compound, symmetry, system, theory, result, expt.
YScGe2, Amm2, -, GGA-PBEsol, lowest optical phonon at the zone centre (negative if imaginary) 112.0 cm⁻¹, -
HfZrC, "Pmn21, No. 31", -, GGA-PBEsol, volume 16.4 Å³ per atom, -
Ge8SiC, "Imm2, No. 44", -3.6% biaxial (001) strain at constant perpendicular cell length, GGA-PBEsol, "density of states within about 0.2 eV of the Fermi level 0.110 states/eV per atom; energy relative to the unstrained cell 33.75 meV/atom; mean in-plane stress, positive in tension -8.111 GPa", -
RbCO3, "R-3c, No. 167", -, SevenNet-l3i5 (machine-learned potential), volume 21.4 Å³ per atom, RbCO3 (P21/c): volume = 15.37 Å³/atom (diffraction)